- Mg18Cd5SnTe24 (magnesium cadmium tin telluride) (P2): HSEsol enthalpy of formation -0.86 eV per atom
- TiO2-OI (Pbca): HSE06 calculated bandgap energy 3.62 eV [experiment: band gap 3.0 eV (brookite)]
- Y3HfN4 (yttrium hafnium nitride) (R-3m): r2SCAN cell volume per atom 13.7 A^3/atom
- AuIn26As26I (R3m): HSEsol calculated bandgap energy 0.00 eV
- Ca3V5O12 (calcium vanadium oxide) (R-3c): r2SCAN+U calculated minimum direct band gap 0.50 eV
- PtSb32O47 (P1): r2SCANh enthalpy of formation -1.34 eV per atom
- CdI2-type MnO2: r2SCANh calculated bandgap energy 3.26 eV [experiment: MnO2 (P42/mnm): band gap 0.26 eV (powder)]
- GeAs4S8 (F-43m), (1 0 0) slab: band alignment in G0W0 (on r2SCAN's bands) ionisation potential of the most stable crystal face from one-shot GW 6.07 eV, EA (G0W0) 4.59 eV
- Ba6Al2Se9 (barium aluminum selenide) (I4/m): r2SCAN+rVV10 total magnetic moment per atom 0.00 μ_B/atom
- MnCoSi2 (P21): r2SCAN D_calc 6.35 g/cm^3, energy above the convex hull of competing phases 51 meV/atom, energy of cohesion 4.69 eV per atom, electronic density of states at the Fermi level N(EF) 0.30 per eV per atom
- Sr2Al8C7 (strontium aluminum carbide) (R-3m): r2SCAN enthalpy of formation -0.20 eV per atom
- NaAg2Mg2Ga3S8 (P2), (011) surface: r2SCAN surface energy γ 0.51 J m-2
- In2SnS (I-42d): HSE06+D3 total magnetic moment per atom 0.00 μ_B/atom
- CsScO(CN2) (P4/nmm): r2SCAN+rVV10 cell volume per atom 19.5 A^3/atom
- Bi3SnTa3WO16 (C2): HSE06 calculated bandgap energy 2.91 eV
- Ni4MnRe2As4TeO26 (P3), (0001) surface: HSE06, as a correction to r2SCAN+U+rVV10 HSE06 depth of the valence band maximum below the vacuum level 9.86 eV, E_vac − E_CBM (HSE06, most stable face) 6.36 eV
- Zn8(NH2)3(OH)2F11 (P1): a fit to the RPA's screening (on r2SCAN's bands) screening parameter μ 1.36 Å⁻¹
- KSr4Au2Si2Cl3 (R-3m): r2SCAN+rVV10 enthalpy of formation -1.53 eV per atom
- CaO2 (calcium oxide) (Pa-3): r2SCAN, harmonic min ω_opt(Γ) (r2SCAN, < 0 if imaginary) 121 cm⁻¹, max. phonon frequency at q = 0 (r2SCAN, without NAC) 894 cm⁻¹, lowest phonon frequency at cell-doubling wave vectors from r2SCAN (negative values denote imaginary modes) -61 cm⁻¹, r2SCAN most negative phonon frequency (0 if no imaginary modes) -61 cm⁻¹, r²SCAN maximum phonon frequency ω_max 894 cm⁻¹
- 4H-BaGeO3 (P63/mmc), (10-12) slab: r2SCAN (remark: may be polar) surface energy γ 1.72 J m-2
- La5Ni3Ga2Si3BrF (R3m): r2SCAN+rVV10, for its lowest face γs 0.36 J m-2, Φ 3.53 eV
- Ba12In3O4 (Im-3): r2SCAN+rVV10 D_calc 5.19 g/cm^3, energy above the convex hull of competing phases 20 meV/atom, energy of cohesion 3.84 eV per atom, electronic density of states at the Fermi level N(EF) 0.55 per eV per atom
- LiLaGeS3 (Pnma): r2SCAN+rVV10 average surface energy of the equilibrium crystal shape 0.57 J m-2, dominant facet family's share of the equilibrium crystal shape (ECS) area 38 %, equilibrium morphology flatness 1.38, particle elongation (Gibbs–Wulff construction) 1.14, Wulff shape sphericity Ψ 0.91, formation energy of a 5 nm nanoparticle -1.411 eV per atom
- Sc7ZrNiCuGe6 (P-1): r2SCAN D_calc 5.34 g/cm^3, energy above the convex hull of competing phases 107 meV/atom, energy of cohesion 4.87 eV per atom, electronic density of states at the Fermi level N(EF) 0.69 per eV per atom
- Li5CuSi3O9 (P21): r2SCAN K0 77 GPa
- HfSeS (R3m): vdW-DF-cx D_calc 6.74 g/cm^3, energy above the convex hull of competing phases 10 meV/atom
- Cs2NiTe2 (cesium nickel telluride) (Cmmm): r2SCAN+rVV10 total magnetic moment per atom 0.00 μ_B/atom
- Ca4Ni11FeO16 (calcium nickel iron oxide) (R-3m): r2SCAN+U cell volume per atom 10.2 A^3/atom
- ScPd2Sb (scandium palladium antimonide) (Fm-3m), (3 3 1) slab: r2SCAN surface energy γ 1.04 J m-2
- α-quartz GeO2 (P3121): HSE06 calculated minimum direct band gap 5.53 eV [experiment: band gap 6.6 eV (hexagonal, quartz type)]
- Ba10Ni5Ta4O30 (barium nickel tantalum oxide) (R-3m): r2SCAN+U shear modulus 34 GPa, modulus of elasticity in tension 91 GPa
- RbZnSb (rubidium zinc antimonide) (P63/mmc): HSE06 calculated bandgap energy 1.26 eV